[LDA] (100) ordered Cd0.8Zn0.2Te surface (Imm2, orthorhombic), 9.2 Å thick film: calculated direct band gap = 1.472 eV; vs experiment: bulk Cd0.8Zn0.2Te (alloy, F-43m): band gap = 1.57 eV (300 K, optical transmission cut-on)
[r2SCAN+rVV10] NiCoSi4 (R-3m, rhombohedral), neutral V_Ni, 24 atoms per supercell, pure elements as reference (remark: doubtful: it includes the strain energy of another functional's geometry): formation energy = 3.0 eV
[PBE] zinc-blende cadmium telluride (F-43m, cubic): average volume per atom = 36 Å³/atom; vs experiment: volume = 34.01 Å³/atom (diffraction)
[LDA (VWN)] VTiSi4 (P21/m, monoclinic): DOS near E_F (about ±0.4 eV) = 0.501 states/eV per atom
[r2SCAN] (100) SnSrP surface (P4/nmm, tetragonal), 4.3 Å thick film: E_vac − E_F = 3.4 eV
[PBE] ScTaPb2Ge2 (C2): crystallographic density D_x = 10.28 g cm⁻³, average nearest-neighbor distance ⟨d_NN⟩ = 2.857 angstrom, lattice constant a = 5.657 angstrom, b = 9.403 angstrom, unit cell dimension c = 5.508 angstrom, conventional unit-cell parameter β = 119.9 °
[LDA] 2H graphite (carbon), freestanding sheet, 2-layer slab: E_vac − E_F = 4.5 eV; vs experiment: C (graphene, P63/mmc): work function = 4.34 eV (monolayer, film)
[PET-MAD-S 1.6+D3(BJ) (machine-learned potential)] (111) antifluorite magnesium germanide surface, 14.8 Å thick film: surface energy per unit area = 0.9 J/m²
[PBEsol] Hf4CN (Cmmm, orthorhombic): DOS near E_F (about ±0.2 eV) = 0.484 states/eV per atom, G_VRH = 106.9 GPa, aggregate Young's modulus Y (VRH) = 272.3 GPa, Poisson's ratio (Voigt–Reuss–Hill average) = 0.274, v_L (polycrystal) = 5.090 km s⁻¹, v_t (polycrystal) = 2.841 km s⁻¹
[SevenNet-l3i5 (machine-learned potential)] (111) L12 lanthanum tristannide surface, 13.7 Å thick film: surface energy per unit area = 0.3 J/m²
[PBEsol] Co2LaGe2 (I4/mmm, tetragonal), Gd_La, on 1 of 5 sublattice sites: DOS near E_F (about ±0.4 eV) = 0.864 states/eV per atom, DOS spin polarization near E_F = -1.15 %, total magnetization of the cell = 7.204 μ_B, largest local spin magnetic moment μ_spin = 6.805 μ_B
[r2SCAN] tantalum, film, in (111) orientation,, with a thickness of about 10 Å: DOS near E_F (about ±0.2 eV) = 1.067 states/eV per atom